First-principles data

Sr2HfZrO6 (space group Pmm2) / PBEsol / lattice constant a 4.105 Å / lattice parameter b 8.216 Å / lattice constant c 4.144 Å / density 6.427 g cm⁻³ / mean nearest-neighbor separation 2.166 Å
CdMg4S4Te (space group R3m), (0001) in-plane biaxial strain of -1% / PBE / lattice constant a 4.115 Å / lattice constant c 51.45 Å / density 3.073 g cm⁻³ / mean nearest-neighbor separation 2.510 Å / smallest first-neighbour distance of tellurium 2.756 Å / distance from Te to its farthest first-shell neighbor 2.811 Å
InAlN2 (space group P3m1), (0001) in-plane biaxial strain of +0.5% / PBE / lattice constant a 3.353 Å / lattice constant c 5.484 Å / density 5.281 g cm⁻³ / mean nearest-neighbor separation 1.971 Å / smallest first-neighbour distance of nitrogen 1.877 Å / distance from N to its farthest first-shell neighbor 2.204 Å
YCoSi (space group Pnma) / PBE / lattice constant a 6.868 Å / lattice parameter b 4.170 Å / lattice constant c 6.983 Å
ZnGeN2 (zinc germanium dinitride) (space group R3m) / LDA / lattice constant a 3.155 Å / lattice constant c 15.59 Å / density 6.155 g cm⁻³ / mean nearest-neighbor separation 1.858 Å
CoCu3 (space group Pmmm) / PBEsol / lattice constant a 2.454 Å / lattice parameter b 3.599 Å / lattice constant c 5.032 Å / density 9.324 g cm⁻³ / mean nearest-neighbor separation 2.454 Å
HfTaPd2Si4 (space group Pm), -1% biaxial strain in the (100) plane / r2SCAN / lattice constant a 4.909 Å / lattice parameter b 3.565 Å / lattice constant c 7.170 Å / density 9.063 g cm⁻³ / mean nearest-neighbor separation 2.514 Å / smallest first-neighbour distance of palladium 2.500 Å
Ti2NbTa2C5 (space group R3m), -0.75% [0001] uniaxial strain / r2SCAN / lattice constant a 3.133 Å / lattice constant c 37.95 Å / density 9.426 g cm⁻³ / mean nearest-neighbor separation 2.200 Å / smallest first-neighbour distance of carbon 2.182 Å / distance from C to its farthest first-shell neighbor 2.235 Å
YVO4 (yttrium vanadate) (space group Cmmm), P = 7.5 GPa / PBE / lattice constant a 6.703 Å / lattice parameter b 6.886 Å / lattice constant c 3.093 Å / density 4.742 g cm⁻³ / mean nearest-neighbor separation 1.924 Å / avg. NN distance at the V site (6 neighbors) 1.914 Å; vs measured: YVO4 (zircon, I41/amd) at ambient pressure: density = 4.21 g/cm³
In2AlGaO6 (space group R3), (0001) in-plane biaxial strain of -3% / PBE / lattice constant a 5.107 Å / lattice constant c 14.12 Å / density 6.596 g cm⁻³ / mean nearest-neighbor separation 1.948 Å / smallest first-neighbour distance of gallium 1.940 Å / distance from Ga to its farthest first-shell neighbor 2.103 Å
Ca2ScVO6 (space group I4/m), +1% biaxial strain in the (001) plane / PBE / lattice constant a 5.500 Å / lattice constant c 7.846 Å / density 3.807 g cm⁻³ / mean nearest-neighbor separation 2.018 Å / smallest first-neighbour distance of oxygen 1.869 Å / distance from O to its farthest first-shell neighbor 2.102 Å
cubic perovskite SnHfO3, P = 12 GPa / PBEsol / lattice constant a 4.016 Å / density 8.851 g cm⁻³ / mean nearest-neighbor separation 2.174 Å / smallest first-neighbour distance of hafnium 2.008 Å / distance from Hf to its farthest first-shell neighbor 2.008 Å / volume strain εV -5.642 %
SnSiO4 (space group I4_1md) / PBE / lattice constant a 6.465 Å / lattice constant c 5.944 Å / density 5.635 g cm⁻³ / mean nearest-neighbor separation 1.824 Å / smallest first-neighbour distance of tin 2.039 Å / distance from Sn to its farthest first-shell neighbor 2.068 Å
sinoite (disilicon dinitride oxide), -2% [100] uniaxial strain / PBE / lattice constant a 8.787 Å / lattice parameter b 5.581 Å / lattice constant c 4.908 Å / density 2.765 g cm⁻³ / mean nearest-neighbor separation 1.671 Å / smallest first-neighbour distance of oxygen 1.631 Å; vs measured: Si2N2O (Cmc21): a = 8.843, b = 5.473, c = 4.835 Å (diffraction, on the paper's own axes); unstrained Si2N2O (Cmc21): density = 2.8 g/cm³ (theoretical (fully dense) density)
CaMgCuO3 (space group Imm2), P = 4 GPa / PBEsol / lattice constant a 3.022 Å / lattice parameter b 3.717 Å / lattice constant c 11.51 Å / density 4.518 g cm⁻³ / mean nearest-neighbor separation 1.960 Å / smallest first-neighbour distance of copper 1.863 Å
Ti2TaHfSi4 (space group Pmmm), (001) in-plane biaxial strain of +1% / PBEsol / lattice constant a 3.673 Å / lattice parameter b 4.461 Å / lattice constant c 7.496 Å / density 7.674 g cm⁻³ / mean nearest-neighbor separation 2.611 Å / smallest first-neighbour distance of hafnium 2.650 Å
Rb5PH2 (space group P4/mmm) / PBE+D3(BJ) / lattice constant a 5.583 Å / lattice constant c 9.386 Å / density 2.613 g cm⁻³ / mean nearest-neighbor separation 2.915 Å
gamma-H2CdO2, +2% [100] uniaxial strain / PBEsol / lattice constant a 6.709 Å / lattice parameter b 9.993 Å / lattice constant c 3.437 Å / density 4.927 g cm⁻³ / mean nearest-neighbor separation 1.250 Å / smallest first-neighbour distance of oxygen 0.986 Å; vs measured: H2CdO2 (Cm): b = 10.223 Å (X-ray diffraction, on the paper's own axes); unstrained H2CdO2 (γ, monoclinic Im, Cm): density = 4.81 g/cm³ (powder, directly measured density, not X-ray)
CoCu (space group P6_3/mmc) / PBEsol / lattice constant a 2.455 Å / lattice constant c 8.310 Å / density 9.377 g cm⁻³ / mean nearest-neighbor separation 2.455 Å
Pb5SnSe6 (space group P2/m), (010) in-plane biaxial strain of +1.6% / r2SCAN / lattice constant a 7.666 Å / lattice parameter b 4.296 Å / lattice constant c 10.84 Å / density 7.575 g cm⁻³ / mean nearest-neighbor separation 3.079 Å / smallest first-neighbour distance of tin 3.046 Å
cubic ZrO2 (space group Fm-3m) / PBEsol / lattice constant a 5.064 Å / density 6.302 g cm⁻³ / mean nearest-neighbor separation 2.193 Å; vs measured: a = 5.07 Å (fluorite), density = 6.09 g/cm³ (cubic, approximate)
TiSn3S5Se3 (space group P3m1), +1.2% [1-100] uniaxial strain / PBE+D3(BJ) / lattice constant a 3.687 Å / lattice constant c 23.38 Å / density 4.869 g cm⁻³ / smallest first-neighbour distance of tin 2.576 Å / distance from Sn to its farthest first-shell neighbor 2.688 Å / strain averaged over the two transverse directions -0.310 %
Ba2S3 (space group I4_1md) / PBEsol / lattice constant a 5.884 Å / lattice constant c 15.91 Å / density 4.470 g cm⁻³ / mean nearest-neighbor separation 2.666 Å / smallest first-neighbour distance of sulfur 2.098 Å / distance from S to its farthest first-shell neighbor 3.217 Å; vs measured: a = 6.112, c = 15.95 Å (experimental cell quoted from ICSD 70058), density = 4.13 g/cm³ (single crystal, X-ray density, X-ray diffraction)
Ni3TeO6 (trinickel tellurate) (space group R3), (0001) in-plane biaxial strain of +2% / PBEsol / lattice constant a 5.170 Å / lattice constant c 13.46 Å / density 6.394 g cm⁻³ / mean nearest-neighbor separation 2.006 Å / smallest first-neighbour distance of nickel 2.014 Å / distance from Ni to its farthest first-shell neighbor 2.131 Å; vs measured: unstrained Ni3TeO6 (R3): a = 5.103, c = 13.755 Å (diffraction)
cubic perovskite yttrium monoaluminate (space group Pm-3m), P = 10 GPa / PBEsol / lattice constant a 3.620 Å / density 5.737 g cm⁻³ / mean nearest-neighbor separation 1.960 Å / smallest first-neighbour distance of oxygen 1.810 Å / distance from O to its farthest first-shell neighbor 1.810 Å / volume strain εV -4.157 %; vs measured: YAlO3 (perovskite, Pnma) at ambient pressure: density = 5.35 g/cm³ (from unit-cell volume)
GeSiO4 (space group C2), +0.8% biaxial strain in the (001) plane / PBEsol / lattice constant a 5.025 Å / lattice parameter b 8.985 Å / lattice constant c 8.440 Å / density 2.872 g cm⁻³ / mean nearest-neighbor separation 1.650 Å / smallest first-neighbour distance of germanium 1.726 Å
Ba2TiRuO6 (space group Amm2), (001) in-plane biaxial strain of +1.5% / PBE / lattice constant a 8.228 Å / lattice parameter b 5.770 Å / lattice constant c 5.645 Å / density 6.439 g cm⁻³ / mean nearest-neighbor separation 2.136 Å / smallest first-neighbour distance of barium 2.794 Å
Mg2SSe (space group R-3m) / PBEsol / lattice constant a 3.759 Å / lattice constant c 18.42 Å / density 3.527 g cm⁻³ / mean nearest-neighbor separation 2.641 Å / smallest first-neighbour distance of magnesium 2.624 Å / distance from Mg to its farthest first-shell neighbor 2.694 Å
Ca3PtNi6B2 (space group R-3m) / PBE / lattice constant a 5.153 Å / lattice constant c 21.69 Å
GeSi2O6 (space group C2), (001) in-plane biaxial strain of +0.5% / r2SCAN / lattice constant a 8.694 Å / lattice parameter b 4.927 Å / lattice constant c 5.485 Å / density 3.177 g cm⁻³ / mean nearest-neighbor separation 1.631 Å / smallest first-neighbour distance of silicon 1.614 Å
YbReMnSb2 (space group P3m1), P = 1 GPa / PBE / lattice constant a 3.953 Å / lattice constant c 8.410 Å / density 9.596 g cm⁻³ / mean nearest-neighbor separation 2.727 Å / smallest first-neighbour distance of antimony 2.648 Å / distance from Sb to its farthest first-shell neighbor 2.733 Å
RuCuAl4 (space group P4/mmm), (110) in-plane biaxial strain of -1.5% / PBEsol / lattice constant a 4.273 Å / lattice constant c 5.310 Å / density 4.669 g cm⁻³ / mean nearest-neighbor separation 2.509 Å / smallest first-neighbour distance of ruthenium 2.506 Å / distance from Ru to its farthest first-shell neighbor 2.655 Å